DFT results

DFT (r2SCAN) gives Lu6Co2Sn (Immm) an average volume per atom of 23.1 Å^3/atom. In experiments on YTiGe (P4/nmm), the volume is 20.85 Å³/atom (diffraction). DFT (PBE) gives YTiGe (P4/nmm) an average volume per atom of 21.1 Å^3/atom. r2SCAN+U+rVV10 predicts that Rb2MnTiCl6 (C2/m) has an average volume per atom of 26.1 Å^3/atom. DFT (r2SCAN) gives In2AlN3 (P63mc) an average volume per atom of 13.8 Å^3/atom. DFT (PBE) predicts that CsK2Ag3Bi2 (R-3m) has an average volume per atom of 35.3 Å^3/atom. r2SCAN+rVV10 gives ordered Cd0.5Zn0.5Cl2 (P21/m) an average volume per atom of 24.1 Å^3/atom. DFT (PBE) gives Ba2DyGaS5 (Cmc21) an average volume per atom of 26.8 Å^3/atom. r2SCAN+rVV10 gives CsTaS3 (Cmc21) an average volume per atom of 27.9 Å^3/atom.